formula	symmetry	case	method	remark	result	experiment
Ga2Ni4ZrLa	#187	-	DFT-PBEsol	-	bulk elastic modulus 119 GPa	-
Al4PAs2Sb	#121	-	DFT (r2SCAN)	-	a-axis lattice constant 5.755 Å; c 11.46 Å; density 3.592 g/cm^3; average distance from each atom to its closest neighbor 2.437 Å; minimum distance from P to its nearest neighbors 2.383 Å; maximum first-shell P–neighbour separation r_max 2.383 Å	-
TiCu2	P4/nmm	-	DFT-PBEsol	-	ab-plane ρ × λ 11.54 10⁻¹⁶ Ω m²; bulk resistivity × MFP, c direction 15.25 10⁻¹⁶ Ω m²; Poisson's ratio (Hill) 0.322; polycrystalline longitudinal sound velocity 5.573 km s⁻¹; isotropic aggregate VS 2.855 km s⁻¹; Debye temperature from elastic constants 404.5 K	-
NaGeH	#11	at the lattice parameters of NaSnH	MACE-MPA-0 (machine-learned potential)	without LO-TO splitting	top zone-centre optical mode 1602 cm-1	-
TlAgTe	#129	-	rMS-RPBEl	-	hole effective mass (harmonic mean over directions) 0.420 m_0	-
PtZrGe	#216	-	LDA (VWN)	-	electron effective mass m* 1.12 m_0	-
In2NSb	#156	at the lattice parameters of In2NAs	hybrid DFT (HSE06)	-	DOS within ~0.4 eV of EF 0.184 states/eV per atom	-
CsMgI3	P63/mmc	-	hybrid DFT (HSE06)	-	computed electronic band gap 4.2 eV	band gap 4.8 eV (CsNiCl3 type, approximate value)
W5Nb3	#229	-	DFT-PBEsol	-	lowest optical-branch frequency at the BZ center (negative for an imaginary mode) 142.2 cm-1; electron-phonon interaction constant lambda 0.208; electron mean free path at room temperature 22.57 nm	-
ordered NbAs0.25P0.75	#5	-	PET-OMat-S (machine-learned potential)	without LO-TO splitting	top zone-centre optical mode 380 cm-1	-
WC-type NbN	-	pressure: 5 GPa	DFT-PBEsol	-	volume 10 Å^3/atom	NbN (P-6m2) at ambient pressure: volume 10.44 Å³/atom (diffraction)
InAg2Ca	#225	-	DFT-PBEsol	-	formation enthalpy -0.3 eV atom⁻¹	-
HgTl2SiSe4	#121	+2.4% [110]/[001] shear strain	MVS	-	computed electronic band gap 1.2 eV	-
V2MoCr	Fm-3m	+1.5% uniaxial strain along [110], other dimensions held	DFT (LDA)	-	DOS within ~0.2 eV of EF 0.754 states/eV per atom; mean Fermi speed 5.624 10⁵ m/s; strain energy 3.178 meV/atom; uniaxial normal stress (compression negative) 5.031 GPa	-
VYSe4	#88	-	DFT-PBEsol	-	lowest optical-branch frequency at the BZ center (negative for an imaginary mode) 35.57 cm-1	-
Zn2Zr3O8	C2/m	-	hybrid DFT (HSE06)	-	volume 13 Å^3/atom	-